Simulation summary

SiGe (P3m1)
functional: PET-MAD-S 1.6 (machine-learned potential)
remark: without LO-TO splitting
highest Γ-point phonon frequency: 482 cm⁻¹
observed: Si0.5Ge0.5 (diamond-type random alloy, Fd-3m): highest zone-centre phonon 490 cm⁻¹ (film, 300 K, Raman scattering)

MoS2, free-standing 2D crystal, uniaxial strain ε_xx = +1.5%, x ∥ shortest lattice vector
functional: GFN1-xTB (tight binding)
remark: without LO-TO splitting
highest Γ-point phonon frequency: 406 cm⁻¹

wurtzite MgO (P63mc), at 3 GPa
functional: PBEsol
remark: without LO-TO splitting
highest Γ-point phonon frequency: 553 cm⁻¹
observed: MgO (rocksalt, Fm-3m) at ambient pressure: highest zone-centre phonon 396 cm⁻¹ (single crystal, 300 K, infrared spectroscopic ellipsometry)

AuCu2 (P-3m1), -3% [0001] uniaxial strain
functional: revPBE
remark: without LO-TO splitting
highest Γ-point phonon frequency: 234 cm⁻¹

Mg2GeSnO6 (Cc)
functional: SevenNet-l3i5+D3(BJ) (machine-learned potential)
remark: without LO-TO splitting
highest Γ-point phonon frequency: 823 cm⁻¹

Hf2Au (I4/mmm), ε_biax = +0.75% in the (001) plane
functional: PBEsol
remark: without LO-TO splitting
highest Γ-point phonon frequency: 167 cm⁻¹

rock-salt ScAs (Fm-3m)
functional: r2SCAN+rVV10
remark: without LO-TO splitting
highest Γ-point phonon frequency: 238 cm⁻¹

Al2PAs (R3m)
functional: PBEsol
remark: without LO-TO splitting
highest Γ-point phonon frequency: 417 cm⁻¹

Ti (P6/mmm)
functional: EAM (force field)
remark: without LO-TO splitting
highest Γ-point phonon frequency: 285 cm⁻¹

ZnHfP2 (R3m), at 1 GPa
functional: PET-MAD-S 1.6 (machine-learned potential)
remark: without LO-TO splitting
highest Γ-point phonon frequency: 369 cm⁻¹

KAg2BN2 (I4/mmm)
functional: LDA
remark: without LO-TO splitting
highest Γ-point phonon frequency: 1687 cm⁻¹

Zn5S3Te2 (R3m)
functional: PET-MAD-S 1.6 (machine-learned potential)
remark: without LO-TO splitting
highest Γ-point phonon frequency: 329 cm⁻¹

Al4P2AsSb (Pmm2), -2% [010] uniaxial strain
functional: GFN1-xTB (tight binding)
remark: without LO-TO splitting
highest Γ-point phonon frequency: 422 cm⁻¹

TaGe2 (I4/mmm)
functional: PBE
remark: doubtful: differences from other cells or methods may come from unequal k-meshes, smearings or other settings; without LO-TO splitting
highest Γ-point phonon frequency: 221 cm⁻¹

Cu6InAuS4 (R-3)
functional: PET-OMAD-S (machine-learned potential)
remark: without LO-TO splitting
highest Γ-point phonon frequency: 259 cm⁻¹

HfSnS2Se2 (P2/m), ε_biax = +1.5% in the (100) plane
functional: PBE+D3(BJ)
remark: without LO-TO splitting
highest Γ-point phonon frequency: 293 cm⁻¹

CaCdCl4, sheet, -3% uniaxial strain in its plane, at right angles to a shortest lattice vector
functional: PBE
remark: without LO-TO splitting
highest Γ-point phonon frequency: 272 cm⁻¹

AuIn (P4/mmm), +1% [001] uniaxial strain
functional: PBE
remark: without LO-TO splitting
highest Γ-point phonon frequency: 82 cm⁻¹

MgTiSe3 (Cm)
functional: MACE-MPA-0 (machine-learned potential)
remark: without LO-TO splitting
highest Γ-point phonon frequency: 279 cm⁻¹

FeCo2Ni (R-3m)
functional: PET-OMat-S (machine-learned potential)
remark: without LO-TO splitting
highest Γ-point phonon frequency: 274 cm⁻¹

hcp La (P63/mmc), ε_biax = -0.8% in the (0001) plane
functional: revPBE+D3(BJ)
remark: without LO-TO splitting
highest Γ-point phonon frequency: 88 cm⁻¹

Ni2CoPd (P-6m2)
functional: SevenNet-0 (machine-learned potential)
remark: without LO-TO splitting
highest Γ-point phonon frequency: 297 cm⁻¹

marshite (CuI), ε_biax = -2.25% in the (111) plane
functional: PBEsol
remark: without LO-TO splitting
highest Γ-point phonon frequency: 156 cm⁻¹
observed: unstrained CuI (F-43m): highest zone-centre phonon 133 cm⁻¹ (single crystal, 80 K, Raman)

CaCd2P2 (P-3m1)
functional: PBE
remark: without LO-TO splitting
highest Γ-point phonon frequency: 242 cm⁻¹